MgTaRu2 (Fm-3m) by DFT (r2SCAN) → density of states N(E) averaged over approximately EF ± 0.2 eV 0.716 states/eV per atom, avg. Fermi velocity vF 4.247 10⁵ m/s
C1 Ga1 Ir3 (Pm-3m, cubic) by DFT (r2SCAN) → density of states N(E) averaged over approximately EF ± 0.2 eV 0.697 states/eV per atom, VRH shear modulus G 37.79 GPa, Young's modulus E in the Hill approximation 108.4 GPa, elastic tensor component C11 371.5 GPa, elastic tensor component C12 229.7 GPa, elastic tensor component C44 24.10 GPa
WSi (P4/nmm) by hybrid DFT (HSE06) → density of states N(E) averaged over approximately EF ± 0.2 eV 0.174 states/eV per atom, avg. Fermi velocity vF 5.627 10⁵ m/s
Ge1 Ni2 Zr1 (P6_3/mmc, hexagonal) by DFT (LDA) → density of states N(E) averaged over approximately EF ± 0.2 eV 0.722 states/eV per atom
Ba1 Fe2 Se4 (I4/m, tetragonal) by DFT (LDA) (remark: not the ground state) → density of states N(E) averaged over approximately EF ± 0.2 eV 0.800 states/eV per atom, max. atomic spin moment ms 0.000 μB; vs measured: ordered moment 2.09 μB (for Fe, at 2 K, by neutron diffraction, on a powder)
Mo1 S2 Se2 Sn1 (Pm, monoclinic), P = 4 GPa by hybrid DFT (HSE06) → density of states N(E) averaged over approximately EF ± 0.2 eV 0.204 states/eV per atom
Cu1 Ga2 S4 (P-3m1, trigonal) by r2SCAN-L → density of states N(E) averaged over approximately EF ± 0.2 eV 0.422 states/eV per atom
NiAs-type vanadium monosulfide (P6_3/mmc, hexagonal) by hybrid DFT (HSE06) → density of states N(E) averaged over approximately EF ± 0.2 eV 0.553 states/eV per atom
Au5Cu3 (I4mm), at 8 GPa by hybrid DFT (HSE06) → density of states N(E) averaged over approximately EF ± 0.2 eV 0.219 states/eV per atom
Sc4GeAsTe2 (P2/m) by hybrid DFT (HSE06) → density of states N(E) averaged over approximately EF ± 0.2 eV 0.277 states/eV per atom, VRH shear modulus G 50.75 GPa, Young's modulus E in the Hill approximation 124.8 GPa, Voigt-Reuss-Hill Poisson ratio ν_VRH 0.230, polycrystalline longitudinal sound velocity 5.240 km/s, polycrystalline transverse sound velocity 3.103 km/s
La1 Pd1 (Pnma, orthorhombic) by rVV10 → density of states N(E) averaged over approximately EF ± 0.2 eV 0.756 states/eV per atom
Au1 Ni6 Pt1 (P4/mmm, tetragonal), (001) in-plane biaxial strain of -2.25% by DFT (r2SCAN) → density of states N(E) averaged over approximately EF ± 0.2 eV 1.273 states/eV per atom, DOS spin polarization near EF -75.75 %, max. atomic spin moment ms 0.783 μB
Al1 Mg2 Y1 (Fm-3m, cubic) by AM05 → density of states N(E) averaged over approximately EF ± 0.2 eV 0.430 states/eV per atom, avg. Fermi velocity vF 5.704 10⁵ m/s
InGeBi (Cm), on the lattice of InGeSb by DFT (PBEsol) → density of states N(E) averaged over approximately EF ± 0.2 eV 0.413 states/eV per atom, VRH shear modulus G 21.80 GPa, Young's modulus E in the Hill approximation 59.45 GPa, Voigt-Reuss-Hill Poisson ratio ν_VRH 0.364, polycrystalline longitudinal sound velocity 3.340 km/s, polycrystalline transverse sound velocity 1.546 km/s
MoNi4 (I4/m), +2% biaxial strain in the (110) plane, other dimensions held by DFT (PBEsol) → density of states N(E) averaged over approximately EF ± 0.2 eV 1.090 states/eV per atom, strain energy per atom 14.67 meV/atom, mean in-plane stress (negative in compression) 10.24 GPa
Hg3Ni4Si (P4/mmm), at 9 GPa by optB88-vdW → density of states N(E) averaged over approximately EF ± 0.2 eV 0.436 states/eV per atom
Al1 C1 W2 (P6_3/mmc, hexagonal) by DFT (r2SCAN) → density of states N(E) averaged over approximately EF ± 0.2 eV 0.597 states/eV per atom, VRH shear modulus G 107.0 GPa, Young's modulus E in the Hill approximation 277.2 GPa, elastic tensor component C11 331.8 GPa, elastic tensor component C12 108.9 GPa, elastic tensor component C13 206.4 GPa
Al1 La1 Ni4 (Cmmm, orthorhombic) by DFT (r2SCAN) → density of states N(E) averaged over approximately EF ± 0.2 eV 0.445 states/eV per atom
La1 N4 Sr5 (C2/m, monoclinic), ε_biax = +1% in the (100) plane, all other strains zero by DFT (r2SCAN) (remark: doubtful: the average over energy may be far from the value at the Fermi level itself, and can even change the other way) → density of states N(E) averaged over approximately EF ± 0.2 eV 0.282 states/eV per atom
Cr1 Mo1 O6 (P4/mmm, tetragonal), P = 2.5 GPa by r2SCAN+rVV10 → density of states N(E) averaged over approximately EF ± 0.2 eV 0.446 states/eV per atom
Pd4 Rh1 Sc5 (P4/mmm, tetragonal) by DFT (PBEsol) → density of states N(E) averaged over approximately EF ± 0.2 eV 0.627 states/eV per atom
Au1 Ba2 In7 (P-4m2, tetragonal) by WC+SOC (remark: doubtful) → density of states N(E) averaged over approximately EF ± 0.2 eV 0.358 states/eV per atom
Si5 Ta1 Ti4 (P4/mmm, tetragonal) by DFT (r2SCAN) → density of states N(E) averaged over approximately EF ± 0.2 eV 0.544 states/eV per atom
Re1 S4 Sn1 (C2/m, monoclinic), P = 2 GPa by optB86b-vdW → density of states N(E) averaged over approximately EF ± 0.2 eV 0.639 states/eV per atom, max. atomic spin moment ms 0.000 μB